First-principles data

According to PBEsol, cubic ETO has a volume of 11.7 Å³ per atom. When EuTiO3 (Pm-3m) is measured, the volume is 11.91 Å³/atom (diffraction). According to WC, Cs2TaNbO6 (Pmm2) has a volume of 17.5 Å³ per atom. According to PBE, PbHgS2 (P-4m2) has a volume of 31.5 Å³ per atom. According to PBEsol, Hg<sub>4</sub>SnSeTe<sub>4</sub> (R3m) has a volume of 26.9 Å³ per atom. According to LDA, AlB<sub>3</sub>P<sub>4</sub> (P-6m2) has a volume of 17.5 Å³ per atom. According to PBE, W2IrNi (Pmmm) has a volume of 14.4 Å³ per atom. According to MACE-MPA-0 (machine-learned potential), AgCu<sub>3</sub>Co<sub>2</sub>Sn<sub>2</sub> (R3m) has a volume of 14.7 Å³ per atom. According to r2SCAN, LiCuTi<sub>4</sub>S<sub>8</sub> (F-43m) (+2% uniaxial strain along [111]) has a volume of 18.2 Å³ per atom. At the LDA level, PtMoSe<sub>2</sub>Te<sub>2</sub> (P-6m2) shows a volume of 21.5 Å³ per atom. At the PBEsol level, SnSSe (R3m) shows a volume of 24.7 Å³ per atom. According to LDA, IrNi<sub>3</sub>Ge<sub>2</sub>Si<sub>2</sub> (Pm) (+3% biaxial strain in the (001) plane) has a volume of 13.2 Å³ per atom. According to PBE, AuCoSn<sub>8</sub> (C222) has a volume of 25.0 Å³ per atom. According to MEAM (force field), PtNi<sub>3</sub> (Cmmm) has a volume of 12.1 Å³ per atom. According to GFN1-xTB (tight binding), SiGe (Pmma) (+0.5% biaxial strain in the (001) plane) has a volume of 23.2 Å³ per atom. At the LDA level, Ni<sub>3</sub>Ag<sub>3</sub>Sn<sub>2</sub> (Pm) shows a volume of 14.9 Å³ per atom. At the PBE+D3(BJ) level, TaNbS<sub>2</sub>Te<sub>2</sub> (P-6m2) (+3% biaxial strain in the (0001) plane) shows a volume of 21.9 Å³ per atom. At the PBEsol level, Si<sub>2</sub>N<sub>2</sub>O (disilicon dinitride oxide) (Cmc2<sub>1</sub>) (+1.2% biaxial strain in the (010) plane) shows a volume of 12.2 Å³ per atom. Measurements on unstrained Si2N2O (Cmc21) find a volume of 11.76 Å³/atom (diffraction). According to MEAM (force field), face-centered cubic platinum (+1.2% biaxial strain in the (111) plane) has a volume of 15.2 Å³ per atom. Experiment gives unstrained Pt (Fm-3m) a volume of 15.09 Å³/atom (diffraction). According to PBEsol, WMo2Si6 (C222) (-1% uniaxial strain along [100]) has a volume of 13.2 Å³ per atom. At the r2SCAN level, HfZr5N6 (C2/m) shows a volume of 12.0 Å³ per atom. At the LDA level, Pd (palladium) (Fm-3m) shows a volume of 14.2 Å³ per atom. Experiment gives it a volume of 14.75 Å³/atom (diffraction). According to PET-OMat-S (machine-learned potential), calcite-type aluminum orthoborate (+3% biaxial strain in the (0001) plane) has a volume of 8.5 Å³ per atom. As measured, unstrained AlBO3 (R-3c) has a volume of 7.91 Å³/atom (diffraction). At the PBEsol level, MgO (magnesia) (Fm-3m) (+4.5% biaxial strain in the (111) plane) shows a volume of 10.0 Å³ per atom. Experimentally, unstrained MgO (Fm-3m) has a volume of 9.35 Å³/atom (300 K, diffraction). According to PBE+D3(BJ), NbPt<sub>3</sub>S<sub>6</sub>Se<sub>2</sub> (P2/m) (-2% biaxial strain in the (100) plane) has a volume of 18.4 Å³ per atom.